Compound, Space group, Case, Functional, Remark, Result, lab value
La4Ti3O12, R-3, -, r2SCAN, -, calculated band-gap energy 3.44 eV, "band gap = 3.95 eV (powder, diffuse reflectance onset)"
Ti3MoRh, Cmcm, -, r2SCAN, the magnetic order is undecided, magnetization M 0.00 μB per atom, -
In2SeS2, Cc, -, r2SCAN, -, r2SCAN electronic dielectric constant 5.76, -
Mn2Os(CN)6, P-31m, -, r2SCAN, -, shear modulus G 29 GPa; Young's modulus 77 GPa, -
Sr5Ta4O15, P-3m1, (0001)-oriented surface, r2SCAN, -, surface energy σ 0.95 J m-2, -
chalcopyrite CuAlTe2, -, "(110)-oriented surface, atoms: as cut", "HSE06, as a correction to r2SCAN+rVV10", -, E_vac − E_VBM (HSE06) 5.09 eV; electron affinity (EA) from the HSE06 hybrid functional 2.83 eV, -
Na2SO3, P-3, no spin, r2SCAN, -, ρ_calc 2.69 g cm⁻³; cohesive energy 4.08 eV per atom, "Na2SO3 (P-3): density = 2.633 g/cm³ (288 K), cohesive energy = 2364 kJ/mol (enthalpy of atomisation at 298 K)"
LiC6O5N2H5, P2_1/m, -, r2SCAN+D4, -, magnetization M 0.00 μB per atom, -
HoMn6Sn4Ge2, P6/mmm, -, RPBE, on (0001), double-layer capacitance (RPBE) 16.1 μF/cm²; potential of zero charge (RPBE) -0.26 V, -
BaPbTi2O6, Amm2, -, G0W0@r2SCAN (with r2SCAN's spin-orbit coupling added), -, calculated lowest direct G₀W₀ quasiparticle gap including SOC 3.63 eV; calculated difference between the direct and fundamental band gaps (G0W0+SOC) 0.00 eV, -
Ga3O3(AsO4), R3m, no spin, r2SCANh, -, calculated minimum direct band gap 4.57 eV; ρ_calc 5.22 g cm⁻³, -
TiMnGe2, Pbam, (001)-oriented surface, r2SCAN, -, surface energy σ 1.20 J m-2, -